Calculated properties

- ordered Hf₀.₂₅Zr₀.₅Ti₀.₂₅Si (#25), P = 9 GPa: GGA-PBEsol volume 16 Å³ per atom
- SnO (#216): LDA volume 19 Å³ per atom [expt.: SnO (P4/nmm): volume 17.46 Å³/atom (diffraction)]
- ordered ThSbTe₀.₅Se₀.₅ (#11), P = 3 GPa: CHGNet 0.3.0 (machine-learned potential) volume 27 Å³ per atom
- tetragonal WSi2 (I4/mmm): PET-MAD-S 1.6 (machine-learned potential) volume 13 Å³ per atom [expt.: volume 13.48 Å³/atom (diffraction)]
- SeS₂ (#5), (010) plane strained biaxially by -1%: PBE+D3(BJ) volume 24 Å³ per atom
- B1 PbS: PET-MAD-S 1.6 (machine-learned potential) volume 27 Å³ per atom [expt.: volume 26.15 Å³/atom (diffraction)]
- LiPb₂O₆I (#225), (111) plane strained biaxially by -3%: GGA-PBE volume 13 Å³ per atom
- wurtzite AlAs, (101̄0) plane strained biaxially by -1%: GGA-PBEsol volume 23 Å³ per atom [expt.: unstrained AlAs (F-43m): volume 22.67 Å³/atom (diffraction)]
- ordered HfSi₁.₅Ge₀.₅C₂ (#160), (0001) plane strained biaxially by +1.5%: rev-vdW-DF2 volume 14 Å³ per atom
- In₂GaSbAs₂ (#156): PBE+D3(BJ) volume 29 Å³ per atom
- KBiF₆ (#132), P = 8 GPa: GGA-PBEsol volume 14 Å³ per atom [expt.: KBiF6 (P-4c2) at ambient pressure: volume 17.33 Å³/atom (diffraction)]
- ordered Cd₀.₂Zn₀.₈S (#156): Stillinger-Weber (force field) volume 21 Å³ per atom